{"formula": "CoPdNi2", "sg": "I4/mmm", "xc": "SevenNet-0 (machine-learned potential)", "volume [Å3/atom]": 12.1}
{"formula": "CoNi2Ge6", "sg": "I4/mmm", "case": "+1% equibiaxial strain in (001)", "xc": "DFT (LDA)", "volume [Å3/atom]": 14.6}
{"formula": "CaCdCo4O8", "sg": "F-43m", "xc": "DFT (PBE)", "volume [Å3/atom]": 10.9}
{"formula": "cubic Laves phase NaAu2", "xc": "DFT (PBE)", "volume [Å3/atom]": 20.9, "observed": "volume 20.16 Å³/atom (diffraction)"}
{"formula": "Ni8PI", "sg": "P-4", "xc": "PET-OMat-S (machine-learned potential)", "volume [Å3/atom]": 12.5}
{"formula": "Cd2Hg2STe3", "sg": "Pm", "case": "+2.4% equibiaxial strain in (100)", "xc": "PBE+D3(BJ)", "volume [Å3/atom]": 32.7}
{"formula": "NaLi2Bi3S6", "sg": "C2/m", "xc": "DFT (PBEsol)", "volume [Å3/atom]": 21.7}
{"formula": "TaW2", "sg": "Fmmm", "case": "+2.4% uniaxial strain along [001]", "xc": "MACE-MPA-0 (machine-learned potential)", "volume [Å3/atom]": 16.9}
{"formula": "HgFe2S4", "sg": "Fd-3m", "xc": "MACE-MPA-0 (machine-learned potential)", "volume [Å3/atom]": 17.7}
{"formula": "PbIn", "sg": "R-3m", "xc": "DFT (PBE)", "volume [Å3/atom]": 29.9}
{"formula": "Li3SbTe4", "sg": "Amm2", "xc": "DFT (PBE)", "volume [Å3/atom]": 25.9}
{"formula": "simple cubic elemental antimony", "case": "P = 1 GPa", "xc": "DFT (PBEsol)", "volume [Å3/atom]": 28.3, "observed": "Sb (Pm-3m) at ambient pressure: volume 31.55 Å³/atom (diffraction)"}
{"formula": "Pb3SSeTe", "sg": "I4mm", "xc": "DFT (PBE)", "volume [Å3/atom]": 31.4}
{"formula": "Li2BiNbO6", "sg": "Amm2", "case": "+3% uniaxial strain along [010]", "xc": "PET-OMat-S (machine-learned potential)", "volume [Å3/atom]": 15.7}
{"formula": "TaMo5N6", "sg": "C2/m", "xc": "DFT (LDA)", "volume [Å3/atom]": 9.8}
{"formula": "Ge2Sb2Se2Te3", "sg": "Cm", "case": "+2.4% equibiaxial strain in (001)", "xc": "DFT (PBEsol)", "volume [Å3/atom]": 29.0}